Simulation summary

HSE06@PBE gives InAl2P3 (Pmm2) (+1% uniaxial strain along [010]) a computed energy gap of 2.18 eV. PBE predicts that rhombohedral TiTaO4 (R-3m, #166) has a V/N of 10.1 A^3/atom. r2SCAN gives monoclinic Ge3N2P2 (Pm, #6) a computed energy gap of 0.00 eV. PET-OMat-S (machine-learned potential) gives orthorhombic La2ScNb (Pmm2, #25) a Voigt–Reuss–Hill shear modulus of 18.76 GPa, a Young's modulus E in the Hill approximation of 49.48 GPa, a Voigt-Reuss-Hill Poisson ratio ν_VRH of 0.319, an aggregate compressional wave velocity V_P of 3.331 km/s, a S-wave velocity of the polycrystalline material of 1.718 km/s and a Θ_D (elastic) of 190.6 K. MACE-MPA-0 (machine-learned potential) gives trigonal Zr8Al2C3N3 (P-3m1, #164) a lowest zone-center optical phonon frequency (negative if imaginary) of 44.30 1/cm. PBE0@PBE gives orthorhombic SbTaO4 (Pmn21, #31) a computed smallest direct gap of 4.015 eV. Measurements on SbTaO4 (Pna21) find a band gap of 3.7 eV (powder, diffuse reflectance). PBE predicts that trigonal Na2Li2TeSe3 (P3m1, #156) (external pressure of 1 GPa) has a V/N of 23.5 A^3/atom. WC predicts that orthorhombic Sb (Cmmm, #65) (remark: doubtful: it includes the strain energy of another functional's geometry) has an energy per atom referenced to the I41/amd structure of -73.48 meV atom⁻¹. PBE gives a 2D form of CrAsS4 (remark: not the ground state) a CBM depth below vacuum of 5.30 eV. PBEsol gives trigonal SnGe4Pb (P3m1, #156) a ΔH_f of 0.15 eV atom⁻¹. PBEsol predicts that trigonal AuCdSn2 (P-3m1, #164) has a lowest zone-center optical phonon frequency (negative if imaginary) of 57.63 1/cm. rev-vdW-DF2 gives trigonal Ga3InB2N6 (P3m1, #156) a ΔH_f of 0.18 eV atom⁻¹. PBEsol predicts that orthorhombic K2Au2Zr2PN3 (Fmm2, #42) (remark: doubtful) has a CBM effective mass of 0.23 m₀. PBE predicts that trigonal CO2 (P3221, #154) has a computed energy gap of 6.13 eV. LDA gives greenockite (CdS) a V/N of 24.4 A^3/atom. As measured, CdS (P63mc) has a volume of 25.12 Å³/atom (diffraction). PBE gives cubic Sc6Co7Al16 (Fm-3m, #225) a computed E_g sampled on the k-grid (possibly larger than the full-zone gap, set to 0 when less than 0.1 eV) of 0.00 eV. PBE predicts that HAlO2 (Pmn21) has a computed energy gap of 5.69 eV. r2SCAN gives hexagonal Pt4GeV (P-6m2, #187) (under biaxial strain of +1.2% in the (0001) plane) a lattice parameter along the a axis of 4.406 Å, a lattice parameter c of 5.479 Å, a D_calc of 16.30 g/cm^3, a mean NN distance of 2.587 Å, a smallest first-neighbour distance of vanadium of 2.544 Å and a distance from vanadium to the furthest atom in its first coordination sphere of 2.874 Å. PBE predicts that RuNbO4 (Cmmm) (+2.4% biaxial strain in the (001) plane) has a lattice parameter along the a axis of 6.858 Å, a b lattice parameter of 6.896 Å, a lattice parameter c of 2.987 Å, a D_calc of 6.066 g/cm^3, a mean NN distance of 2.030 Å and a smallest first-neighbour distance of ruthenium of 2.042 Å. PBEsol gives ZrTi2PtSi4 (Pm) (-1% biaxial strain in the (001) plane) a V/N of 15.4 A^3/atom. r²SCAN+D4 predicts that rhombohedral BiAlO3 (R3c) (-2.25% biaxial strain in the (0001) plane, other dimensions held) has a computed energy gap of 3.31 eV. LDA gives SnGe (R-3m) (+1.5% biaxial strain in the (0001) plane) a V/N of 28.8 A^3/atom. rVV10 predicts that tetragonal Pb2ZnBr6 (I4/mmm, #139) (fixed Pb2ZnCl6 cell) has a mean NN distance of 2.736 Å and a Br-site bond distance averaged over the first neighbor shell of 3.102 Å. r²SCAN+D3(BJ)-ATM gives Ge3Si3N8 (Cc) (-1% biaxial strain in the (100) plane) a CBM effective mass of 0.37 m₀.